{"formula": "VGeO4", "sg": "I-4", "case": "uniaxial strain ∥ [001]: -3%, transverse dimensions constant", "xc": "MS-PBEl", "calculated energy gap [eV]": 0.66}
{"formula": "Mg5CdTe3Se3", "sg": "Pmm2", "xc": "PBEsol+D3(BJ)", "heat of formation [eV atom⁻¹]": -0.91}
{"formula": "ordered GdNiSi2.5Ge0.5", "sg": "Amm2", "xc": "DFT (PBEsol)", "net magnetization [Bohr magnetons per atom]": 1.38}
{"formula": "CsLiGeF6", "sg": "P312", "xc": "PET-MAD-S 1.6 (machine-learned potential)", "heat of formation [eV atom⁻¹]": -2.99}
{"formula": "ordered K0.5Na0.5MgSi2O5F", "sg": "C2/m", "xc": "DFT (PBEsol)", "V/N [A^3/atom]": 12.2, "measured": "volume 12.02 Å³/atom (diffraction)"}
{"formula": "SrHfP2O8", "sg": "P-3", "xc": "DFT (PBEsol)", "average electron effective mass [m0]": 0.67}
{"formula": "SnPb5Se6", "sg": "P-31m", "xc": "optPBE-vdW", "wavenumber of the lowest-lying optical phonon at the Brillouin zone centre (negative if imaginary) [cm^-1]": -50.06}
{"formula": "VW", "sg": "Fd-3m", "xc": "optPBE-vdW", "electronic DOS in a window of about ±0.2 eV centered on the Fermi energy [states/eV per atom]": 0.939, "⟨vF⟩ [10⁵ m/s]": 4.982}